Simulation summary

Compound	Space group	Case	Functional	Remark	Highest-frequency Γ mode without LO–TO splitting [1/cm]	experiment
orthorhombic Zr2P2Te	Immm	-	PET-OMat-S (machine-learned potential)	without LO-TO splitting	336	-
cubic Mg2Si	Fm-3m	+1.6% axial strain in the [111] direction	optB88-vdW	without LO-TO splitting	276	unstrained Mg2Si (Fm-3m): highest zone-centre phonon 267 cm⁻¹ (at 300 K)
tetragonal MgLiP	P4/nmm	-	DFT-HSE06	without LO-TO splitting	462	-
ScSbSe3	-	2D sheet, biaxially strained in plane by +1.6%	PET-OMAD-S (machine-learned potential)	without LO-TO splitting	261	-